At the GFN1-xTB (tight binding) level, CoNiSi₄ (R-3m) (under biaxial strain of +3% in the (10-10) plane) shows a V/N of 15 Å³ per atom.

As measured, unstrained Sn (Fd-3m) has a volume of 34.19 Å³/atom (diffraction). At the PET-OMat-S (machine-learned potential) level, gray tin (tin) (under biaxial strain of -1.5% in the (001) plane) shows a V/N of 36 Å³ per atom.

Experimentally, SiC (24-layer polytype, R3m) has a volume of 10.37 Å³/atom (diffraction). According to PBE+D3, 4H-silicon carbide has a V/N of 10 Å³ per atom.

At the DFT-PBEsol level, CuMgO₂ (P-6m2) shows a V/N of 11 Å³ per atom.

According to PET-OMat-S (machine-learned potential), Zr₄Mo₅Fe₃ (C2/m) (+1% uniaxial strain parallel to [010]) has a V/N of 17 Å³ per atom.

When RuAl (Pm-3m) is measured, the volume is 13.39 Å³/atom (diffraction). At the DFT-PBEsol level, CsCl-type ruthenium aluminide shows a V/N of 13 Å³ per atom.

In the lab, unstrained LiLa2RuO6 (P21/c) shows a volume of 12.20 Å³/atom (diffraction). At the DFT-PBE level, LiLa2RuO6 (P21/c) (-1.5% biaxial strain in the (100) plane) (remark: not the ground state) shows a V/N of 12 Å³ per atom.

According to MACE-MPA-0+D3(BJ) (machine-learned potential), titanium orthosilicate (Cmmm) (-1.5% uniaxial strain parallel to [100]) has a V/N of 9 Å³ per atom.